Compound; Symmetry; Functional; Result; lab value
ZnV₂O₆; Pbcn, no. 60; GW (G0W0 from r2SCAN); "computed smallest valence-to-conduction band separation at the same k-point 3.45 eV; renormalisation factor Z at the valence-band maximum 0.71; Z factor at the conduction band edge 0.71; computed band gap in the presence of spin-orbit coupling 3.43 eV; computed minimum direct band gap with spin-orbit coupling 3.45 eV"; ZnV2O6 (C2/m): smallest direct gap 2.6 eV (powder, diffuse reflectance), band gap 2.09 eV (powder, diffuse reflectance)
C₁₆H₁₃N₃O; Pc, no. 7; HSE06; "computed smallest valence-to-conduction band separation at the same k-point 3.46 eV; computed band gap in the presence of spin-orbit coupling 3.41 eV"; -
Ca₅Cd₃Br₁₆; Cm, no. 8; r2SCAN+rVV10; computed smallest valence-to-conduction band separation at the same k-point 3.72 eV; -
Rb₂BaPt₂(CN)₈; P4/mmm, no. 123; HSE06; "computed smallest valence-to-conduction band separation at the same k-point 2.78 eV; computed band gap in the presence of spin-orbit coupling 2.61 eV; computed minimum direct band gap with spin-orbit coupling 2.61 eV"; -